When indium sulfide (In₂S₃) (P6₃mc) is calculated with r²SCAN+rVV10, the volume is 22 Å³/atom. In experiments on In2S3 (R-3c), the volume is 21.83 Å³/atom (diffraction).